DFT results

compound  space group  system  functional  remark  result  lab value
ScAlN2  R-3m  -  r2SCAN  without LO-TO splitting  highest zone-center phonon frequency 702 cm-1  -
B1 lithium chloride  -  (110)-plane biaxial strain: +0.8%  rSCAN  -  theoretical smallest direct gap 7.124 eV  unstrained LiCl (NaCl structure, Fm-3m): band gap = 9.4 eV
Hf$_{2}$Se$_{3}$Te  P3m1, No. 156  -  PBE+D3(BJ)  -  theoretical band gap 0.00 eV  -
TiSnTe$_{4}$  P2/m, No. 10  ε_[010] = +1%, uniaxial  PBE+D3(BJ)  -  density of states within about 0.2 eV of the Fermi level 0.533 states/eV per atom; energy relative to the unstrained cell 0.526 meV/atom; uniaxial stress, positive in tension 0.630 GPa  -
ScCu$_{3}$Ga$_{2}$O$_{6}$  C2/m, No. 12  -  PBE  -  theoretical band gap 1.38 eV  -
KCu$_{2}$PBr  I4mm, No. 107  pressure: 2 GPa  PBE  -  lattice constant a 3.809 Å; density 4.353 g/cm³; mean distance to the nearest neighbour 2.590 Å; mean distance from the Cu site to its 2 nearest neighbours 2.256 Å  -
ZrWAlC  P-3m1, No. 164  P3m1 ordering, 0% unlike pairs  PBE  doubtful: it includes the strain energy of another functional's geometry  energy relative to the P-6m2 order 37.10 meV/atom  -
L12 Fe3Ni  Pm-3m  +1% uniaxial strain along [001], other dimensions held  PBE  -  net magnetic moment 1.83 μB/atom  -
titanium nitride  -  (110)-plane biaxial strain: -1.5%  PBE  -  volume 9.4 Å³/atom  unstrained TiN (Fm-3m): volume = 9.51 Å³/atom (diffraction)
MgZn5S6  Cm  +3% uniaxial strain along [001]  PBE  -  lattice constant a 14.23 Å; lattice constant b 3.850 Å; lattice constant c 9.522 Å; density 3.602 g/cm³; mean distance to the nearest neighbour 2.373 Å; shortest distance from S to its first shell of neighbours 2.360 Å  -
indium(I) iodide  -  ultrathin sheet  PBE  -  mean distance to the nearest neighbour 3.243 Å; height between the outermost atoms 3.441 Å; lattice constant a 4.954 Å; mean distance from the I site to its 5 nearest neighbours 3.456 Å  -
Cu$_{6}$AlGa  Pmm2, No. 25  -  PBEsol  -  lattice constant a 4.184 Å; lattice constant b 5.154 Å; lattice constant c 4.457 Å; density 8.258 g/cm³; mean distance to the nearest neighbour 2.561 Å; shortest distance from Cu to its first shell of neighbours 2.559 Å  -
hcp gold  -  -  PET-OMat-S (machine-learned potential)  -  elastic Debye temperature 109.0 K  Au (Fm-3m): Debye temperature = 175 K (from electrical resistivity)
Ba$_{2}$ZrTiO$_{6}$  P4/mmm, No. 123  ε_[110] = +3%, uniaxial  r2SCAN  doubtful  mean electron effective mass 0.77 m_e  -
Janus SnSSe  P3m1  -  PET-OMAD-S+D3(BJ) (machine-learned potential)  -  volume 22.3 Å³/atom  -
LaAlO3  P3m1  -  HSEsol  -  theoretical smallest direct gap 3.071 eV  LaAlO3 (perovskite, R-3c): band gap = 5.6 eV
In$_{6}$WO$_{12}$  R-3, No. 148  (0001)-plane biaxial strain: +1.5%  PBEsol  -  theoretical band gap 1.97 eV  -
Re$_{2}$SSe$_{3}$  P3m1, No. 156  -  PBE+D3(BJ)  -  density 9.649 g/cm³; mean distance to the nearest neighbour 2.484 Å; lattice constant a 3.169 Å; lattice constant c 12.69 Å; mean distance from the Re site to its 6 nearest neighbours 2.504 Å  -
CuZnO$_{2}$  Cm, No. 8  -  MACE-MPA-0 (machine-learned potential)  -  lowest optical phonon at the zone centre (negative if imaginary) 65.27 cm⁻¹  -
Ga$_{3}$Al$_{3}$NP$_{5}$  Cm, No. 8  -  PBEsol  doubtful: the gap is so narrow that the bands may be crossed or inverted  theoretical smallest direct gap 0.033 eV  -
sodium chloride  -  in the unit cell of AgCl  PBE  without LO-TO splitting  highest zone-center phonon frequency 172 cm-1  NaCl (Fm-3m): highest zone-centre phonon = 164 cm⁻¹ (film, far-infrared transmission)
Mo$_{2}$SeTe$_{3}$  P-6m2, No. 187  +1% biaxial strain parallel to (0001), zero out-of-plane strain  GLLB-SC  -  theoretical band gap 0.56 eV  -
Cd$_{6}$SSe$_{2}$Te$_{3}$  P3m1, No. 156  -  Stillinger-Weber (force field)  -  volume 30.2 Å³/atom  -
LiCu2Al2  P4/nmm  -  SevenNet-l3i5 (machine-learned potential)  -  volume 15.8 Å³/atom  -